## Tl3AsSe3 (R3m)
r2SCAN+rVV10 results
volume per atom: 28.8 Å³/atom
measured: volume 28.50 Å³/atom (diffraction)

## HfTa2Nb4 intermetallic (I4/mmm)
r2SCAN meta-GGA results
volume per atom: 18.6 Å³/atom